crystal	symmetry	system	theory	volume per atom [Å^3/atom]	observed
Ga2O	P2_1/c, no. 14	-	DFT (r2SCAN)	16	-
NaZnAl2N3	P21/c	-	DFT (r2SCAN)	12	-
SbS2F6	P2_1/c, no. 14	-	r2SCAN+rVV10	16	-
Sr2HfReO6	Fm-3m	-	DFT (r2SCAN)	13	-
Co6B	Cmcm, no. 63	-	DFT (r2SCAN)	10	-
Hf5Nb7TeS5	P4mm, no. 99	-	DFT (r2SCAN)	19	-
Co3B2	Pmn2_1, no. 31	-	DFT (r2SCAN)	8	-
CoPtSi	Pnma, no. 62	-	DFT (r2SCAN)	12	-
Ge3As2Se3	R-3m, no. 166	without spin polarization	r2SCAN+rVV10	23	-
Y2MoO7	Immm, no. 71	-	r2SCAN+rVV10	13	-
Au2GaSi2	Pmm2, no. 25	-	DFT (r2SCAN)	20	-
LaNbO3	Pbca, no. 61	-	DFT (r2SCAN)	14	-
RbCdAs	P4/nmm, no. 129	-	r2SCAN+rVV10	29	-
Ti3MoMn6Al2	P3m1, no. 156	-	DFT (r2SCAN)	14	-
marcasite-type FeSe2	Pnnm, no. 58	-	DFT-PBEsol	16	volume = 16.61 Å³/atom (diffraction)
Na6Cd2O2(O2)3	R3m, no. 160	-	DFT (r2SCAN)	13	-
Ta(BF4)F4	I-42m, no. 121	-	r2SCAN+rVV10	12	-
CrWF7	P42/mmc	-	r2SCAN+U+rVV10	16	-
CaAg2VO4	P-1	no spin	r2SCAN+U	15	-
SrTiC	Pmmn, no. 59	-	DFT (r2SCAN)	23	-
Cr2Mo4O9	Pbcn	-	r2SCAN+U	11	-
BaMnSbSe4	Pnma, no. 62	-	DFT (r2SCAN)	29	-
BaGa2GeSiO8	C2/c, no. 15	without spin polarization	DFT (r2SCAN)	15	-
Na8MgIn6TiS16	P2/m, no. 10	-	hybrid DFT (HSE06)	21	-
Ga2MoSe6	P1, no. 1	-	r2SCAN+rVV10	24	-
Tl2NiGeO5	P2_1/m, no. 11	-	r2SCAN+U	14	-
FeCoAl3	P4/mmm	-	DFT (r2SCAN)	12	-
Ba2La2NbAs5	P2_1/m, no. 11	-	DFT (r2SCAN)	31	-
Pd2Ir2S5	R-3m, no. 166	-	r2SCAN+rVV10	16	-
NiGaO3	R3c, no. 161	-	r2SCAN+U	9	-
Nd2Zr3N3	P3m1	-	DFT (r2SCAN)	17	-
OsSb2O7	P2_1/c, no. 14	-	r2SCAN+rVV10	11	-